First-principles data

r²SCAN predicts that HfIrCu in Cmcm (-1.5% biaxial strain in the (010) plane) has an a-axis length of 4.128 angstrom, a unit cell dimension b of 9.257 angstrom, a c of 4.981 angstrom, a ρ_calc of 15.15 g/cm³, an average nearest-neighbor distance ⟨d_NN⟩ of 2.591 angstrom and a smallest first-neighbour distance of hafnium of 2.700 angstrom. r²SCAN predicts that MgAg2SnSe4 in P-42m (+3% uniaxial strain along [001]) has an a-axis length of 5.860 angstrom, a c of 6.411 angstrom, a ρ_calc of 5.089 g/cm³, an average nearest-neighbor distance ⟨d_NN⟩ of 2.594 angstrom, a smallest first-neighbour distance of silver of 2.662 angstrom and a maximum distance from Ag to its first-shell neighbors of 2.662 angstrom. r²SCAN predicts that Y₂CS in R3m (-0.75% biaxial strain in the (11-20) plane) has an a-axis length of 3.664 angstrom, a c of 19.45 angstrom, a ρ_calc of 4.859 g/cm³, an average nearest-neighbor distance ⟨d_NN⟩ of 2.580 angstrom, a smallest first-neighbour distance of sulfur of 2.824 angstrom and a maximum distance from S to its first-shell neighbors of 2.866 angstrom. r²SCAN gives ordered Sn₀.₂₅Si₀.₂₅Ge₀.₅ in Pm an a-axis length of 7.157 angstrom, a unit cell dimension b of 4.132 angstrom, a c of 7.170 angstrom, a ρ_calc of 4.851 g/cm³, an average nearest-neighbor distance ⟨d_NN⟩ of 2.455 angstrom and a conventional-cell β of 109.4 degrees. HSE gives Na₃SeF in Pm-3m an a-axis length of 4.503 angstrom, a ρ_calc of 3.036 g/cm³ and an average nearest-neighbor distance ⟨d_NN⟩ of 2.438 angstrom. r²SCAN predicts that CrNi₅ in P4/mmm has an a-axis length of 2.452 angstrom, a c of 10.61 angstrom, a ρ_calc of 9.000 g/cm³, an average nearest-neighbor distance ⟨d_NN⟩ of 2.450 angstrom and a mean separation ⟨d⟩ between chromium and its 12 closest neighbors of 2.479 angstrom. r²SCAN predicts that La2ZrScGe2 in Immm (at 4 GPa) has an a-axis length of 4.256 angstrom, a unit cell dimension b of 4.277 angstrom, a c of 16.05 angstrom, a ρ_calc of 6.356 g/cm³, an average nearest-neighbor distance ⟨d_NN⟩ of 2.965 angstrom and a smallest first-neighbour distance of germanium of 2.862 angstrom. In experiments on SrPt5 (P6/mmm), a = 5.397, c = 4.364 Å (diffraction) and the density is 16.14 g/cm³ (Cu5Ca type). r²SCAN predicts that SrPt₅ in P6/mmm has an a-axis length of 5.449 angstrom, a c of 4.359 angstrom, a ρ_calc of 15.75 g/cm³, an average nearest-neighbor distance ⟨d_NN⟩ of 2.764 angstrom, a smallest first-neighbour distance of strontium of 3.146 angstrom and a maximum distance from Sr to its first-shell neighbors of 3.489 angstrom.